Calculated properties

[DD-RSH-CAM with spin-orbit coupling] orthorhombic HgAlSiO4(OH) (Pnma, No. 62): calculated energy by which the lowest direct gap exceeds the band gap with the DD-RSH-CAM functional = 0.06 eV
[DD-r2SCANH with spin-orbit coupling] cubic stannous sulfide (P2_13, No. 198): minimum direct energy gap less the fundamental gap with the dielectric-dependent hybrid DD-r²SCANH = 0.05 eV
[r2SCAN, with faces that a learned potential relaxed and DFT didn't] cubic lutetium aluminium garnet (Ia-3d, No. 230): 5 nm particle formation energy from slabs optimized with a machine learning potential rather than DFT = -3.384 eV per atom
[DFT-r2SCAN] hexagonal NaAl2O2N (P6_3/mmc, No. 194): rigidity modulus = 125 GPa, Young's modulus E = 303 GPa
[r2SCAN+rVV10] orthorhombic plumbous iodide (Cccm, No. 66): heat of formation = -0.70 eV per atom; vs experiment: PbI2 (CdI2 type, P-3m1): formation enthalpy = -41.85 kcal/mol (298 K)
[DFT-PBEsol] orthorhombic monostrontium ruthenate (Pnma, No. 62): rigidity modulus = 80 GPa, Young's modulus E = 202 GPa; vs experiment: shear modulus = 60.1 GPa (sound velocities), Young's modulus = 161 GPa (sound velocities)
[DFT-HSE06] monoclinic Li4HgGe2O7 (Cc, No. 9): calculated minimum direct energy gap = 3.76 eV
[DFT-r2SCAN] Zr4GaSi3 (Cm): magnetic moment = 0.00 μB per atom
[DFT-r2SCAN] monoclinic Sn3Ta7O20 (Cc, No. 9): heat of formation = -2.71 eV per atom
[r2SCANh] triclinic Rb31BaLaTi7O32 (P1, No. 1): average volume per atom = 21.7 A^3/atom
[DFT-r2SCAN] tetragonal MgPdHg2 (I4/mmm, No. 139): heat of formation = -0.28 eV per atom
[DFT-r2SCAN] monoclinic NaCa2ReO6 (P2_1/c, No. 14): magnetic moment = 0.00 μB per atom
[DFT-r2SCAN] rhombohedral GaAl2Ge2As3 (R3m, No. 160): magnetic moment = 0.00 μB per atom
[DFT-r2SCAN] rhombohedral Ir3Te6S2 (R-3, No. 148): average volume per atom = 22.6 A^3/atom
[DFT-HSE06] rhombohedral (NH4)6Tl3Mg8OsF27 (R-3, No. 148): calculated energy band gap = 4.05 eV
[DFT-r2SCAN] rhombohedral Nb7C6(02-21) surface (R-3, No. 148): work function φ = 3.35 eV
[r2SCAN+rVV10] tetragonal ordered BeTe0.5Se0.5 (P4_12_12, No. 92): calculated energy band gap = 2.63 eV
[r2SCAN+U] La2MnO4 (P42/ncm): heat of formation = -3.19 eV per atom
[r2SCAN+rVV10] Ti2Te3 (R-3): average volume per atom = 25.1 A^3/atom
[DFT-r2SCAN] monoclinic Be2GaGe2N5 (P2_1, No. 4): average volume per atom = 9.6 A^3/atom
[r2SCAN+rVV10] tetragonal CsAl3Sb2Te2(001) surface (I-4m2, No. 119): ionization potential (semilocal DFT) = 1.60 eV, EA (semi-local DFT) = 0.18 eV
[DFT-r2SCAN] trigonal Ti4Ge2C3 (P-3m1, No. 164): heat of formation = -0.73 eV per atom
[DFT-r2SCAN] trigonal Nb5VC3 (P31m, No. 157): magnetic moment = 0.00 μB per atom
[r2SCAN+rVV10] tetragonal KGaGeSe4 (I-4, No. 82): heat of formation = -0.72 eV per atom